Simulation summary

crystal; symmetry; system; functional; remark; result; lab value
monoclinic MgAs₂P₂; P2₁/c; -; PBEsol+D3; -; formation energy per atom -0.22 eV/atom; -
orthorhombic titanium tungsten oxide (TiWO₅); Amm2; -; hybrid DFT (HSE06); doubtful; theoretical minimum direct energy gap 1.198 eV; -
Zr3TiO; Pm-3m; -; hybrid DFT (HSE06); without LO-TO splitting; highest optical phonon frequency at Γ 499 cm⁻¹; -
trigonal BaOsAsO₆; P312; -; DFT (PBEsol); "not the ground state; doubtful"; "c44 32.14 GPa; Voigt-Reuss-Hill Poisson ratio ν_VRH 0.404; polycrystalline longitudinal sound velocity 4.498 km s⁻¹; transverse wave speed c_T in a polycrystalline solid 1.803 km s⁻¹; θ_D from elastic constants 249.9 K"; -
CrB-type TaB; -; -; DFT (r2SCAN); -; electrical resistivity at 300 K 9.0 micro-ohm cm; resistivity 100 μΩ cm (293 K)
monoclinic In₃GaSe₃S; Cm; at 2 GPa; rVV10; without LO-TO splitting; highest optical phonon frequency at Γ 275 cm⁻¹; -
monoclinic rubidium radium oxide (Rb₂Ra₂O₃); C2/m; -; r2SCANh; -; theoretical band gap 1.50 eV; -
Hf2RuPd; Fm-3m; -; DFT (PBEsol); -; "c44 67.91 GPa; polarization-averaged intraband plasma energy 5.734 eV; (ρλ)_avg over directions 8.236 10⁻¹⁶ Ω m²; Voigt-Reuss-Hill Poisson ratio ν_VRH 0.402; polycrystalline longitudinal sound velocity 4.185 km s⁻¹; transverse wave speed c_T in a polycrystalline solid 1.692 km s⁻¹"; -
Sc2Se2Te; Immm; -; DFT (PBEsol); -; "harmonic average of the effective mass of holes over crystal directions 0.212 m₀; Voigt–Reuss–Hill shear modulus 29.98 GPa; Young's modulus (Voigt–Reuss–Hill average) 73.65 GPa; Voigt-Reuss-Hill Poisson ratio ν_VRH 0.228; polycrystalline longitudinal sound velocity 4.198 km s⁻¹"; -
tetragonal CaPbO₂S; P4mm; -; SevenNet-l3i5 (machine-learned potential); -; lowest zone-centre optic mode frequency (negative when imaginary) 78.91 cm⁻¹; -
hexagonal cesium silver sulfide (CsAgS); P6₃/mmc; -; vdW-DF3-opt2; -; formation energy per atom -0.77 eV/atom; -
orthorhombic indium antimonide (InSb); Cmcm; +3.6% biaxial strain in the (010) plane; HSE12s; -; theoretical band gap 0.00 eV; unstrained InSb (F-43m): band gap 0.16 eV
Sc3Rh2In3; P-62m; -; DFT (PBEsol); -; bulk modulus B_0 103 GPa; -
rhombohedral nickel molybdenum oxide (NiMoO₃); R3̄; -; LDA (VWN); -; "density of electronic states g(E) within roughly 0.2 eV on either side of the Fermi level 0.459 states/eV per atom; spin polarization near the Fermi level 7.87 %; maximum spin magnetic moment on a single atom 0.967 μB"; -
GeSbTe3; R3m; -; hybrid DFT (HSE06); doubtful: it includes the strain energy of another functional's geometry; formation energy per atom -0.01 eV/atom; -
RbBaP; P63/mmc; -; GAM; -; formation energy per atom -0.27 eV/atom; -
monoclinic barium zinc cadmium oxide (Ba₂ZnCd₃O₆); C2; -; hybrid DFT (HSE06); doubtful: it includes the strain energy of another functional's geometry; ΔE_mix vs. Immm BaZn₂O₃ and Immm BaCd₂O₃ 14.55 meV atom⁻¹; -
tetragonal NaLiTeO₄; I4̄; -; hybrid DFT (HSE06); -; lowest zone-centre optic mode frequency (negative when imaginary) 142.7 cm⁻¹; -
Sn2Ge3Si3; Cm; -; hybrid DFT (HSE06); -; formation energy per atom 0.08 eV/atom; -
tetragonal Tl₂MnCl₅Br; I4mm; on the lattice of Cs2MnCl5Br; DFT (r2SCAN); -; magnetization M 0.33 μB per atom; -
hexagonal Eu₂Cu₂SiGe; P6̄m2; -; SevenNet-0 (machine-learned potential); -; lowest zone-centre optic mode frequency (negative when imaginary) 61.82 cm⁻¹; -
rhombohedral indium aluminum antimonide (In₂Al₅Sb₇); R3m; -; PET-MAD-S 1.6 (machine-learned potential); -; "Voigt–Reuss–Hill shear modulus 23.89 GPa; Young's modulus (Voigt–Reuss–Hill average) 61.52 GPa; c11 84.83 GPa; c12 32.34 GPa; c13 26.79 GPa; c33 93.45 GPa"; -
rhombohedral barium copper silicide (BaCu₃Si); R3m; -; DFT (r2SCAN); -; formation energy per atom -0.11 eV/atom; -
cubic Ca₆SnSe₂S₆; Fm3̄m; -; rev-vdW-DF2; -; mean atomic volume 24.9 A^3/atom; -
rhombohedral HgCd₆SeTe₆; R3m; -; DFT (PBEsol); without LO-TO splitting; highest optical phonon frequency at Γ 180 cm⁻¹; -
monoclinic tungsten phosphide (WP₂); C2/m; +3% biaxial strain in the (100) plane; rMS-RPBEl; -; theoretical band gap 0.00 eV; unstrained WP2 (Cmc21): band gap 0 eV (a metal, no gap)
monoclinic ZnGePAs; Cm; -; DFT (PBEsol); -; density of electronic states g(E) within roughly 0.4 eV on either side of the Fermi level 0.104 states/eV per atom; -
monoclinic Mg₄ZnS₂SeTe₂; Cm; -; v2-sregTM; -; theoretical band gap 1.91 eV; -
monoclinic niobium oxide (Nb₂O₅); C2/m; +1% uniaxial strain along [001]; DFT (r2SCAN); without LO-TO splitting; highest optical phonon frequency at Γ 968 cm⁻¹; unstrained Nb2O5 (N, C2/m): highest zone-centre phonon 995 cm⁻¹ (298 K)
orthorhombic intermetallic Sc₂AgGa₃; Pmm2; -; PET-OMat-S (machine-learned potential); -; bulk modulus B_0 83 GPa; -
cubic intermetallic Ni₃AuIn₈; Pm3̄m; -; DFT (r2SCAN); -; "density of electronic states g(E) within roughly 0.4 eV on either side of the Fermi level 0.419 states/eV per atom; Voigt–Reuss–Hill shear modulus 30.28 GPa; Young's modulus (Voigt–Reuss–Hill average) 81.34 GPa; frequency of the highest optical mode at Γ in the computed cell 191.2 cm⁻¹; Voigt-Reuss-Hill Poisson ratio ν_VRH 0.343; polycrystalline longitudinal sound velocity 3.825 km s⁻¹"; -
Hf2Zr3Ga; P4/mmm; -; DFT (PBEsol); -; mean atomic volume 20.8 A^3/atom; -